| Compound | Symmetry | Case | Method | Remark | Result | expt. |
|---|---|---|---|---|---|---|
| Sn3PtS7Se | R3m | As substituting for Se, 1 in 4 | r²SCAN | - | lattice constant a 7.469 Å; lattice constant c 17.58 Å; mean distance from the doped site to its 3 nearest neighbours 2.676 Å; change in volume per atom 0.512 % | - |
| Sc4SeTe2S3 | - | sheet | PBE | - | energy of mixing from Sc4SeTe5 and Sc4SeS5 as such sheets 37.14 meV/atom | - |
| rock-salt YN | Fm-3m | - | HSE06@PBE | - | computed smallest direct gap 1.734 eV | smallest direct gap 1.45 eV (powder, optical absorption edge) |
| rhombohedral Bi | R-3m | (11-20) surface, 9.2 Å film | optB88-vdW | doubtful: it includes the strain energy of another functional's geometry | surface energy 0.49 J/m2 | Bi (phase not stated): mean surface energy 0.55 J/m² (523 K, approximate value) |
| Ga4Te3S | P3m1 | As substituting for Te (site 3 of 3), 16.7% As | PBE+D3(BJ) | - | lattice constant a 3.945 Å; lattice constant c 15.96 Å; mean distance from the doped site to its 3 nearest neighbours 2.462 Å; change in volume per atom -3.352 % | - |
| HgNa2Sn | No. 216 | neutral vacancy on the Hg sublattice (V(Hg)), simulation box of 32 atoms | PBEsol | - | density of states within about 0.4 eV of the Fermi level 0.229 states/eV per atom | - |
| 2H-WSSe | P63mc | sheet, 1 layer | LDA | doubtful | ionization energy 5.33 eV | - |
| (0 0 1)-oriented rocksalt zirconium mononitride surface | - | 6.9-Å-thick slab | LDA | - | work function 2.47 eV | ZrN (Fm-3m): work function 3.9 eV |